BeZnS₂ [I4̄2d] by PBEsol => E_form -0.96 eV atom⁻¹
MgZnSn [F4̄3m] by r2SCAN => electron-phonon coupling strength λ 0.253, electronic MFP λe (T = 300 K) 17.57 nm
SrPd [Cmcm] by HSE06 => volume 27.6 Å³ per atom
C49 TiSi₂ [Cmcm] by HSE06 => volume 14.0 Å³ per atom [experiment: TiSi2 (Fddd): volume = 14.14 Å³/atom (diffraction)]
Hf₂Mn₃Fe [R3̄m] by SevenNet-l3i5 (machine-learned potential) => frequency of the lowest Γ-point optical mode (negative values denote imaginary frequencies) 98.68 cm^-1
HfNbN₂ [P6̄m2], 1 + 1 superlattice by PBEsol => c-axis unscreened plasma energy 5.553 eV, ρ0λ averaged over transport directions 12.98 10⁻¹⁶ Ω m², in-plane ρ0 × λ (⊥ c) 18.01 10⁻¹⁶ Ω m², ρλ along the c-axis 8.321 10⁻¹⁶ Ω m², Poisson's ratio νH in the Hill approximation 0.259, vL (polycrystal) 6.878 km s⁻¹
MgTaAu₂ [I4/mmm] by HISS => computed energy band gap 0.00 eV
Ga2In2TeS3Se2 [P1] by PBEsol => Hill-averaged shear modulus GH 15.88 GPa, E_VRH 39.75 GPa, Poisson's ratio νH in the Hill approximation 0.251, vL (polycrystal) 3.171 km s⁻¹, S-wave velocity of the polycrystalline material 1.828 km s⁻¹